Simulation summary

crystal  space group  system  theory  volume [Å³/atom]  experimental value
cesium hexachlorotantalate  R3̄  -  MS-PBEl  39.0  -
Zr₆Ge₂N  P3̄1m  -  HSE06  20.3  -
WMo₃S₂Se₆  P3m1  -  r2SCAN+D3(BJ)  19.8  -
Fe₅Co₂Pt  R3m  (0001) biaxial strain, ε = +4.5%  PBEsol  12.5  -
YCu₂Sn₂  P4/nmm  -  HSE06  20.5  -
rock-salt yttrium nitride  -  +1.5% strain applied along the [001] axis  TM  14.7  unstrained YN (Fm-3m): volume = 14.50 Å³/atom (diffraction)
NiAgGa4  P4/mmm  -2% uniaxial strain along [001]  PET-OMat-S (machine-learned potential)  17.6  -
C₄H₆N₂S₂Sn  Pmmn  3 GPa  r2SCAN+D3(BJ)  11.8  C4H6N2S2Sn (Pmmn) at ambient pressure: volume = 13.92 Å³/atom (174 K, diffraction)
Ca₂RuCuO₆  R3  -  PBEsol  11.2  -
ZrCoPtAl  F4̄3m  -  PBEsol  15.2  -
Mg₂ZnBN₃  P6₃/mmc  (0001) biaxial strain, ε = -1.5%  HSE06  11.9  -
silicon arsenide  Pnnm  8 GPa  PBEsol  18.1  -
TaNi₃AlGa  Pmmm  -  PBEsol  12.4  -
Hf4Ir2Co  R-3m  -  PET-OMat-S (machine-learned potential)  18.9  -
YIn₂Ga₂As₅  Immm  -  PBEsol  21.5  -
Sc₃C₂Ge  P6₃/mmc  (112̄0) biaxial strain, ε = -2.25%  PBEsol  14.8  -
Cu2ZrTe3  Imm2  -  PET-OMat-S (machine-learned potential)  29.2  -
Gd₂Ni₂In  P4/mbm  -  PBEsol  19.5  -
magnesium scandium sulfide  Fd3̄m  -1.5% strain applied along the [001] axis  PBEsol  21.1  unstrained MgSc2S4 (Fd-3m): volume = 21.43 Å³/atom (diffraction)
Ti₈SiC₃  R3̄m  (101̄0) biaxial strain, ε = +2.4%  PBEsol  14.9  -
FePd2Se2  Ibam  -2.4% uniaxial strain along [010]  PET-OMat-S (machine-learned potential)  16.0  -
Mg₂ScTiIr₂Zn₂  P4̄m2  -  rev-vdW-DF2  15.8  -
Hf2CrMoN2  Amm2  -  r2SCAN  13.4  -
alpha-tungsten trioxide  P4/ncc  +3.6% strain applied along the [100] axis  r2SCAN-L  14.0  unstrained WO3 (P4/ncc): volume = 13.74 Å³/atom (diffraction)